Computed values

Task: estimate the PET-OMAD-S (machine-learned potential) result for LuLaO₃ (No. 156) (ε_[112̄0] = -1.5%, uniaxial) (remark: doubtful: it relaxed to a cell whose proportions differ from the given one's by over 8%).
Answer: E_strain 1.823 meV/atom and uniaxial stress (tension positive) -2.492 GPa

Task: estimate the PBEsol result for Al₃InNAs₃ (No. 25).
Answer: G_H 38.80 GPa, Hill Young's modulus E_H 100.6 GPa, ν_H 0.297, Vickers hardness (empirical model) 5.859 GPa and aggregate compressional wave velocity V_P 5.439 km/s

Q: What does r2SCAN give for Au6Al (R-3) (at 20 GPa)?
A: The relative change in volume ΔV/V_0 is -10.48 %.

Q: What does r2SCAN give for Cu₃W (No. 225)?
A: The lattice parameter a is 5.863 Å, the crystallographic density D_x is 12.34 g/cm³, the mean nearest-neighbor separation is 2.539 Å, the minimum first-shell distance around Cu is 2.539 Å and the first-shell Cu bond distance (max.) is 2.539 Å.

Task: estimate the rev-vdW-DF2 result for ReTi₃Se₈ (No. 164).
Answer: net magnetic moment μ 0.1 Bohr magnetons per atom

Q: What does r²SCANh give for Zr₂Sn₃SSe₉ (No. 156)?
A: The calculated minimum direct band gap is 1.698 eV.

Task: estimate the r2SCAN result for KNaBeGeF6 (R3).
Answer: electron band mass 1.71 m_0

Task: estimate the MACE-MPA-0 (machine-learned potential) result for NbSe₂ (No. 88) (remark: doubtful).
Answer: V/N 24 Å3/atom
As measured, NbSe2 (P-6m2) has a volume of 21.56 Å³/atom (diffraction).